Calculated properties

[r2SCAN+rVV10] Ca2CdF6 (P-62m): atomic volume = 11.8 Å³/atom
[r²SCAN] RbNbB2O6 (Cmc2_1): atomic volume = 15.3 Å³/atom [experimental value: RbNbB2O6 (Pc): volume = 13.71 Å³/atom (diffraction)]
[r²SCAN] Cu2AsO4 (I4_1/amd): bulk modulus K = 83 GPa
[r2SCAN+rVV10] NaAcTeSe (R3m): E_f = -1.82 eV per atom
[GGA-PBEsol] BiCu2O4 (I4_1/a): shear modulus of elasticity = 42 GPa, modulus of elasticity in tension = 116 GPa
[r²SCAN] Mg11V10O21 (C2/m): atomic volume = 9.6 Å³/atom
[r²SCAN] t-hafnium oxide: atomic volume = 11.1 Å³/atom [experimental value: HfO2 (P21/c): volume = 11.53 Å³/atom (diffraction)]
[HSE] ZnInAsSe (R3m): computed energy gap = 1.02 eV
[r²SCAN] BaY4Au4 (Immm): E_f = -0.78 eV per atom
[r2SCAN+rVV10] CsCuWTe4 (I-4): atomic volume = 34.0 Å³/atom
[r²SCAN] YNi4Ge (Cmmm), (010) surface (remark: on the Ni side of (010), next to Ni): r2SCAN E_act for NH3_ads dissociation = 0.83 eV, r2SCAN saddle-point energy for NH3 dissociation = -0.08 eV, adsorption energy ΔE_ads of NH3 dissociated into neighboring fragments, calculated with r2SCAN = -1.13 eV
[r2SCAN+rVV10] Cs2ZnTe2 (P-4m2): E_f = -0.91 eV per atom